DFT results

According to DFT (LDA), NiFe (space group Pm-3m, #221) has a net magnetic moment μ of 1.66 μ_B/atom. When Fe0.5Ni0.5 (alloy, Fm-3m) is measured, the saturation moment per atom is 1.69 μB (experimental value quoted from Swartzendruber et al.).